Within GGA-PBEsol, NaCa2TaO5 (space group Immm) is found to have a V/N of 13.9 Å^3/atom.
InCoIrTi (space group F-43m) (same cell size and shape as ScIrCoIn) was studied in GGA-PBEsol, where its net spin moment equals 0.26 μB/atom.
Within r²SCAN, triclinic WCuO4 (remark: not the ground state) is found to have a V/N of 11.1 Å^3/atom. When it is measured, the volume is 11.02 Å³/atom (diffraction).
Within GGA-PBEsol, Tl2NaKI4 (space group P2/m) (+3% [100] uniaxial strain) is found to have a computed minimum direct band gap of 2.581 eV.
Within PBE0, Sr2H4SeS3 (space group Cm) (-2% [001] uniaxial strain) is found to have a computed minimum direct band gap of 5.234 eV.
Within r2SCAN+SOC, V2Hf2N3 (space group Imm2) is found to have a formation enthalpy of -1.29 eV atom⁻¹.
Mn2NiCo (space group P4/mmm) was studied in vdW-DF-cx (remark: doubtful: it includes the strain energy of another functional's geometry), where its enthalpy of mixing ΔH_mix from the Pm-3m end members NiMn and CoMn equals 5.647 meV/atom.
wolframite-type TaScO4 (space group P2/c) ((010) plane strained biaxially by +1.5%, remaining dimensions unchanged) was studied in r²SCAN, where its computed electronic band gap equals 4.46 eV.
Within PET-OMAD-S (machine-learned potential), Si3GeO8 (space group Pmmm) (remark: without LO-TO splitting) is found to have a highest Γ-point phonon frequency of 902 cm⁻¹.
Within PET-OMat-S (machine-learned potential), Ni5SiP (space group P4/mmm) is found to have a formation enthalpy of -0.49 eV atom⁻¹.
Pb2SeTe (space group P4/nmm) (+2.4% (001) biaxial strain) was studied in GFN1-xTB (tight binding), where its ΔE vs. the undeformed cell equals 27.51 meV/atom and its mean biaxial stress (tension positive) equals 6.112 GPa.
Within SevenNet-l3i5 (machine-learned potential), Cd2Y6Ga3Si (space group I4mm) is found to have a formation enthalpy of -0.54 eV atom⁻¹.
Cu7Ge (space group Fm-3m) was studied in GGA-PBEsol, where its bulk resistivity at room temperature equals 5.9 μΩ-cm.
ZrLi2O3 (space group Cmmm) was studied in r²SCAN, where its V/N equals 10.7 Å^3/atom.
SiGe7 (space group P-4m2) (at a pressure of 4 GPa) was studied in PET-MAD-S 1.6 (machine-learned potential), where its V/N equals 21.4 Å^3/atom.
Cd2CaSb2 (space group P-3m1) (at a pressure of 2 GPa) was studied in HSE, where its computed minimum direct band gap equals 0.932 eV.
Within GGA-PBEsol, Mo2W2Si7Ge (space group I4mm) is found to have a longitudinal wave speed cL in a polycrystal of 7.476 km/s, a transverse acoustic velocity vT in polycrystalline form of 4.736 km/s and an elastic Debye temperature θD of 651.2 K.
Within r²SCAN, Y3LaO4F4 (space group I4mm) is found to have a hole effective mass (harmonic mean over directions) of 2.394 m₀ and a frequency of the highest optical mode at Γ in the computed cell of 600.7 cm⁻¹.
clinocervantite (SbO2) was studied in MACE-MPA-0 (machine-learned potential), where its V/N equals 13.8 Å^3/atom. In experiments on SbO2 (C2/c), the volume is 12.66 Å³/atom (diffraction).
AlBAs2 (space group P-4m2) was studied in GGA-PBEsol, where its V/N equals 18.0 Å^3/atom.
GaAlAs2 (space group P3m1) (+0.5% biaxial strain in the (0001) plane) was studied in PBEsol+D3(BJ), where its computed electronic band gap equals 0.79 eV.
Within HISS, WSc2N4 (space group Fddd) is found to have a computed electronic band gap of 2.29 eV.
SiH3Br (space group Cmc2_1) (at a pressure of 3 GPa) was studied in HSE06+D3, where its V/N equals 14.4 Å^3/atom.
Within r²SCAN, Ti4BC3 (space group Cm) is found to have a V/N of 9.8 Å^3/atom.